Within GGA-PBE, cubic ordered Sn$_{0.375}$Si$_{0.625}$ [P$\bar{4}$3m] is found to have a calculated largest spacing between adjacent energy levels near the Fermi level of 0.374 eV and a calculated E$_{LUMO}$ − E$_{HOMO}$ of 0.374 eV.
$\mathrm{Zn_{Al}}$ in hexagonal AlHfN$_{2}$F [P$\bar{6}$m2] (25% Zn) was studied in RPBE, where its calculated largest spacing between adjacent energy levels near the Fermi level equals 1.628 eV and its calculated E$_{LUMO}$ − E$_{HOMO}$ equals 0.000 eV.
Within HSE06@PBE, monoclinic In$_{2}$GeSiO$_{7}$ [Cm] is found to have a calculated largest spacing between adjacent energy levels near the Fermi level of 4.197 eV and a calculated E$_{LUMO}$ − E$_{HOMO}$ of 4.197 eV.
trigonal ordered Cd$_{0.5}$Hg$_{0.5}$Se$_{0.5}$Te$_{0.5}$ [P3m1] was studied in HSE06, where its calculated largest spacing between adjacent energy levels near the Fermi level equals 0.528 eV and its calculated E$_{LUMO}$ − E$_{HOMO}$ equals 0.528 eV.
Within r²SCAN, Mg2STe [P3m1] is found to have a calculated largest spacing between adjacent energy levels near the Fermi level of 2.175 eV and a calculated E$_{LUMO}$ − E$_{HOMO}$ of 2.175 eV.
Within HSE06, CdI2-type magnesium dichloride (under +1% of biaxial strain in the (0001) plane) is found to have a calculated largest spacing between adjacent energy levels near the Fermi level of 6.590 eV and a calculated E$_{LUMO}$ − E$_{HOMO}$ of 6.590 eV. Measurements on unstrained MgCl2 (R-3m) find a band gap of 9.2 eV.
Within GGA-PBEsol, $\mathrm{v_{Ge}}^{0}$ in β-germanium(IV) nitride (28-atom cell) is found to have a calculated largest spacing between adjacent energy levels near the Fermi level of 1.204 eV and a calculated E$_{LUMO}$ − E$_{HOMO}$ of 0.000 eV.
$\mathrm{Ge_{B}}$ in orthorhombic Al$_{3}$BN$_{4}$ [Cmc2$_{1}$] (1 in 8) was studied in GGA-PBEsol, where its calculated largest spacing between adjacent energy levels near the Fermi level equals 3.504 eV and its calculated E$_{LUMO}$ − E$_{HOMO}$ equals 0.000 eV.
TiSiC2 [P63mc] was studied in GGA-PBEsol, where its calculated largest spacing between adjacent energy levels near the Fermi level equals 0.968 eV and its calculated E$_{LUMO}$ − E$_{HOMO}$ equals 0.968 eV.
$\mathrm{Se_{N}}$ in willemite-II trisilicon tetranitride (1 in 16) was studied in PW91, where its calculated largest spacing between adjacent energy levels near the Fermi level equals 2.186 eV and its calculated E$_{LUMO}$ − E$_{HOMO}$ equals 0.000 eV. In experiments on undoped Si3N4 (amorphous), the band gap is 5.0 eV (stoichiometric).
$\mathrm{v_{O}}^{0}$ (site 2 of 4) in monoclinic ordered Hf$_{0.25}$Zr$_{0.25}$Ti$_{0.5}$O$_{2}$ [P2] (24-atom cell) was studied in GGA-PBE, where its calculated largest spacing between adjacent energy levels near the Fermi level equals 2.593 eV and its calculated E$_{LUMO}$ − E$_{HOMO}$ equals 0.378 eV.
$\mathrm{N_{O}}$ in rhombohedral ordered Sr$_{0.5}$Ca$_{0.5}$O [R$\bar{3}$m] (1 in 14) was studied in LDA, where its calculated largest spacing between adjacent energy levels near the Fermi level equals 2.274 eV and its calculated E$_{LUMO}$ − E$_{HOMO}$ equals 0.000 eV.
monoclinic ordered GaP$_{0.5}$As$_{0.5}$ [Pm] was studied in r2SCAN+D3(BJ)-ATM, where its calculated largest spacing between adjacent energy levels near the Fermi level equals 1.637 eV and its calculated E$_{LUMO}$ − E$_{HOMO}$ equals 1.637 eV. Experiment gives GaP0.5As0.5 (alloy, F-43m) a band gap of 2.0 eV (300 K).
Within LDA, a neutral H interstitial in MoSeTe [P-6m2] (24-atom cell) is found to have a calculated largest spacing between adjacent energy levels near the Fermi level of 0.403 eV and a calculated E$_{LUMO}$ − E$_{HOMO}$ of 0.000 eV.
Within vdW-DF2, $\mathrm{v_{Ga}}^{0}$ (site 3 of 3) in trigonal ordered In$_{0.25}$Ga$_{0.75}$Se$_{0.75}$S$_{0.25}$ [P3m1] (32-atom cell) is found to have a calculated largest spacing between adjacent energy levels near the Fermi level of 0.481 eV and a calculated E$_{LUMO}$ − E$_{HOMO}$ of 0.000 eV.
Within AM05, $\mathrm{Cu_{i}}^{0}$ in monoclinic Ga$_{2}$AlAs$_{3}$ [Cm] (under -1.6% of biaxial strain in the (10-10) plane ({211} on the underlying cubic axes), 24-atom cell) is found to have a calculated largest spacing between adjacent energy levels near the Fermi level of 0.397 eV and a calculated E$_{LUMO}$ − E$_{HOMO}$ of 0.000 eV.
$\mathrm{Te_{Cd}}^{0}$ in wurtzite cadmium(II) telluride [P6$_{3}$mc] (36-atom cell) was studied in HSE06 (remark: doubtful), where its calculated largest spacing between adjacent energy levels near the Fermi level equals 1.339 eV. Experimentally, CdTe (P63mc) has a band gap of 1.47 eV (film, UV-Vis absorption).
W3MoSe8 [Pmm2] was studied in GGA-PBE, where its calculated largest spacing between adjacent energy levels near the Fermi level equals 0.825 eV and its calculated E$_{LUMO}$ − E$_{HOMO}$ equals 0.825 eV.
$\mathrm{B_{Ge}}$ (site 2 of 2) in orthorhombic germanium oxide (GeO$_{2}$) [Cmmm] (under +0.75% of biaxial strain in the (110) plane, 12.5% B) was studied in PBE0 (remark: doubtful: the moment doesn't fit the electron count, so bands are partly filled on this k-mesh), where its calculated largest spacing between adjacent energy levels near the Fermi level equals 2.181 eV, its calculated E$_{LUMO}$ − E$_{HOMO}$ equals 0.000 eV, its net magnetic moment of the simulation cell (spin only) equals 0.750 Bohr magnetons and its largest on-site spin moment equals 0.265 Bohr magnetons. Experiment gives undoped GeO2 (rutile, P42/mnm) a band gap of 4.68 eV.
Au substituting for Cd in SrCd2PAs [P4mm] (1 in 12) was studied in GGA-PBE, where its calculated largest spacing between adjacent energy levels near the Fermi level equals 0.984 eV and its calculated E$_{LUMO}$ − E$_{HOMO}$ equals 0.000 eV.
Within LDA, $\mathrm{Sb_{Mg}}$ in cubic magnesia (MgO) [Fm$\bar{3}$m] (1 in 16) (remark: doubtful: the moment doesn't fit the electron count, so bands are partly filled on this k-mesh) is found to have a calculated largest spacing between adjacent energy levels near the Fermi level of 3.108 eV and a calculated E$_{LUMO}$ − E$_{HOMO}$ of 0.000 eV. In the lab, undoped MgO (cubic, Fm-3m) shows a band gap of 7.5 eV.
Within GGA-PBE, F substituting for O (site 1 of 6) in HfZr3O8 [Pmm2] (3.12% F) is found to have a calculated largest spacing between adjacent energy levels near the Fermi level of 4.166 eV and a calculated E$_{LUMO}$ − E$_{HOMO}$ of 0.000 eV.
Within PBEsol0, orthorhombic TaNbO$_{5}$ [Immm] is found to have a calculated largest spacing between adjacent energy levels near the Fermi level of 3.862 eV and a calculated E$_{LUMO}$ − E$_{HOMO}$ of 3.862 eV.
W3MoS4Se4 [Pmm2] was studied in GFN1-xTB (tight binding) (remark: doubtful: it relaxed to a cell whose proportions differ from the given one's by over 8%), where its calculated largest spacing between adjacent energy levels near the Fermi level equals 0.847 eV and its calculated E$_{LUMO}$ − E$_{HOMO}$ equals 0.847 eV.